| Compound | Symmetry | Method | Result | expt. |
|---|---|---|---|---|
| hexagonal Ni2AsSe | P-6m2 | r²SCAN | bulk elastic modulus 134 GPa | - |
| orthorhombic FeAsS | Fdd2 | r²SCAN | cell volume per atom 14.3 Å3/atom | FeAsS (P-1): volume 14.54 Å³/atom (diffraction) |
| trigonal lithium thorium copper phosphide (LiThCu2P2) | P-3m1 | r²SCAN | formation energy per atom -0.83 eV per atom | - |
| NaLiGeO3 | C2 | r2SCAN, at 0 K, by one route | P_s 63.5 μC/cm2 | - |